First-principles data

| Crystal | Space group | System | Method | Remark | Result | observed |
|---|---|---|---|---|---|---|
| Mg2Au | C2/m | - | PBEsol | - | atomic volume 18.4 Å³/atom | Mg2Au (Pnma): volume = 18.99 Å³/atom (diffraction) |
| monoclinic InMg7 | C2/m, No. 12 | Zn on the In site (Zn_In), substitution level 1/4 | r2SCAN+SOC | doubtful: it includes the strain energy of another functional's geometry | substitution energy E_sub 0.51 eV | - |
| (110)-oriented tetragonal InZnHf2 surface | P4/mmm, No. 123 | film 10.7 angstroms in thickness | PBEsol | - | density of electronic states g(E) within roughly 0.2 eV on either side of the Fermi level 1.065 states/eV per atom | - |
| (0001)-oriented trigonal Cu2Ir surface | P-3m1, No. 164 | film 6.3 angstroms in thickness | PBEsol | - | surface energy γ 2.03 J/m2 | - |
| hexagonal zirconium ditelluride | P6_3mc, No. 186 | two-dimensional crystal, layer count 3 | HSE06+D3(BJ) | - | density of electronic states g(E) within roughly 0.2 eV on either side of the Fermi level 0.162 states/eV per atom | - |
| (11-20)-oriented rhombohedral GaZr2N surface | R3m, No. 160 | film 4.8 angstroms in thickness | PBEsol | - | calculated E_gap 0.00 eV | - |
| (001)-oriented monoclinic Ga3ZnLa surface | P2_1/m, No. 11 | film 5.7 angstroms in thickness | PBEsol | - | mean NN distance 2.559 angstrom; film thickness t from the outermost nuclear positions 3.832 angstrom; shortest interatomic distance 2.399 angstrom | - |
| BaCaScTaO6 | F-43m | - | HSE06 | - | calculated E_gap 4.71 eV | - |
| tetragonal Cu2VNbGe4 | P4mm, No. 99 | Ta on the vanadium site (Ta_V), substitution level 1/4 | vdW-DF3-opt1 | doubtful: it includes the strain energy of another functional's geometry | substitution energy E_sub -0.18 eV | - |
| rhombohedral SnInSb2 | R-3m, No. 166 | - | optB86b-vdW | - | density of electronic states g(E) within roughly 0.4 eV on either side of the Fermi level 0.521 states/eV per atom | - |
| tetragonal SnV3 | P4/mmm, No. 123 | As on the Sn site (As_Sn), substitution level 1/8 | PBEsol | - | substitution energy E_sub -0.99 eV | - |
| rhombohedral GeSi3C | R-3m, No. 166 | neutral antisite Ge on the Si sublattice (Ge_Si) (site 1 of 3), 40-site supercell, all Δμ = 0 relative to the elemental phases | r2SCAN | - | E_f 0.16 eV | - |